We ran HSE on Pb3Hg3SeTe5 in Cm and found that its calculated band gap is 1.02 eV.
We ran DFT-LDA on TiWPt2Si2 in P21/m and found that its calculated band gap is 0.00 eV.
When WSSe in Pm (+0.75% uniaxial strain parallel to [001]) is calculated with HSE06@PBE, the calculated band gap is 1.44 eV. When WSSe (P3m1) is measured, the optical gap is 1.9 eV (film, 1 layer, 0 K, photoluminescence).
We ran HSE03 on ordered Zr0.25Ti0.75S2 in C2/m and found that its calculated band gap is 0.61 eV.
We ran OFR2 on C2HCl5 in Pnma (at 1 GPa) and found that its calculated band gap is 4.68 eV.
When NiGeO2 in P1 is calculated with r²SCAN, the calculated band gap is 0.41 eV.
When Sc2MnCuPb4 in Amm2 is calculated with PBEsol+DMFT, the calculated band gap is 0.00 eV.
When CsScCdF6 in P312 is calculated with r2SCANh, the calculated band gap is 6.95 eV.
When CaNi2GeSi in P4/nmm (constrained to the CaPt2GeSi lattice) is calculated with HISS, the calculated band gap is 0.00 eV.
When LaBi2 in Cmmm is calculated with r2SCAN-L, the calculated band gap is 0.00 eV.
When PtZr2S3Se3 in R3 (constrained to the HfZr2S3Se3 lattice) is calculated with LDA (VWN), the calculated band gap is 0.92 eV.
We ran HSE on CoFe5 in Amm2 (+2.4% uniaxial strain parallel to [100]) and found that its calculated band gap is 0.00 eV.